Computed values

RbGe3VO9 [#188] / r²SCAN / calculated gap between filled and empty bands at the mesh's k-points, which can be wider than the band gap (0 if under 0.1 eV): 1.80 eV
VCoSi [#62] / rVV10 / energy of formation: -0.52 eV per atom
PtAgNiAl [#47] / AM05 / volume: 13.7 Å³ per atom
KV6O15F [#38] / PBE+U / net moment: 0.00 μB per atom
Mn6SnGeC2 [#123], (001) in-plane biaxial strain of -3% / PBEsol / density of states within about 0.2 eV of the Fermi level: 0.683 states/eV per atom / spin polarisation near the Fermi level: -37.56 % / largest spin moment on one atom: 1.072 μB / energy relative to the unstrained cell: 37.52 meV/atom / mean in-plane stress, positive in tension: -19.57 GPa
W2TeO9 [#123], (001) in-plane biaxial strain of +2% / rev-vdW-DF2 / density of states within about 0.4 eV of the Fermi level: 0.161 states/eV per atom
Mo2Se3Te [#156], +1.5% [0001] uniaxial strain, lateral dimensions fixed / PBE+D3(BJ) (remark: without LO-TO splitting) / top optical phonon: 342 cm⁻¹
BaSrHfTiO6 [#131] / MACE-MPA-0 (machine-learned potential) / lowest optical phonon at the zone centre (negative if imaginary): -276.5 cm⁻¹
Pt3CoAl4 [R3] / r²SCAN / energy of formation: -0.89 eV per atom
cubic CsPbCl3 [#221] / HSE06 / calculated smallest direct gap: 2.765 eV
Lu2Gd2C7 [#14] / PBE+U / net moment: 0.00 μB per atom
AuCu3-type YTl3 [#221] / PBE / bulk modulus: 47 GPa
Sn4S3Se5 [#8], (100) in-plane biaxial strain of +1% / r²SCAN+D3(BJ)-ATM / calculated band gap: 0.83 eV
NbW2ReS8 [Pmm2], -2.4% biaxial strain in the (010) plane / LDA / density of states within about 0.4 eV of the Fermi level: 0.374 states/eV per atom
Ni4SiGe3 [#6], biaxially strained by +3% in the (010) plane, cell otherwise fixed / PBEsol / calculated band gap: 0.00 eV
BaSrTi2O6 [I4mm] / GLLB-SC / mean electron mass: 0.79 electron masses
BaCo2Si2 [#14] / PBE / net moment: 0.00 μB per atom
ScFe3Pt3P4 [#38], ↑↓↑↓ spin stacking of (001) planes / PBE / volume: 13.5 Å³ per atom
In3GaP4 [#38], (001) in-plane biaxial strain of -0.75% / LDA / mean electron mass: 0.06 electron masses
CePtGa3 [#119] / WC / net moment: 0.09 μB per atom
ZrSi3O8 [Fmm2], -3% uniaxial strain along [001], other dimensions held / PBE (remark: doubtful) / hole mass (harmonic mean over directions): 2.056 m_e / energy relative to the unstrained cell: 7.695 meV/atom
MgZn3O4 [#9] / PBEsol+D3(BJ) / calculated band gap: 1.27 eV [measured: Mg0.25Zn0.75O (alloy, wurtzite, P63mc): band gap 3.8 eV (film, 300 K, optical absorption)]
AlVSe2Te2, sheet / HSEsol / largest spin moment on one atom: 1.345 μB
HfWO5 [Pmn21], -1% uniaxial strain along [100] / PBEsol (remark: doubtful) / hole mass (harmonic mean over directions): 3.072 m_e